{"formula": "Be3OF4", "sg": "P2/m", "xc": "r²SCAN", "net magnetization [μB per atom]": 0.00}
{"formula": "Cu5Ca6Si7", "sg": "P-62m, No. 189", "xc": "r²SCAN", "net magnetization [μB per atom]": 0.00}
{"formula": "FeMnB2", "sg": "P21/m, No. 11", "measured": "FeMnB2 (alloy, Pnma): saturation moment per atom 0.6816 μB (magnetometry)", "xc": "r²SCAN", "net magnetization [μB per atom]": 1.04}
{"formula": "BiRb3F6", "sg": "R3, No. 146", "xc": "r²SCAN", "net magnetization [μB per atom]": 0.00}
{"formula": "Li4CoN2", "sg": "Pmm2", "xc": "r²SCAN", "net magnetization [μB per atom]": 0.00}
{"formula": "Ni4AlB4", "sg": "Immm", "xc": "PBE", "net magnetization [μB per atom]": 0.00}
{"formula": "Ni5Ta4Ge5", "sg": "I-4, No. 82", "xc": "r2SCAN+rVV10", "net magnetization [μB per atom]": 0.00}
{"formula": "Sc2RuCd", "sg": "P4/mmm", "xc": "r²SCAN", "net magnetization [μB per atom]": 0.00}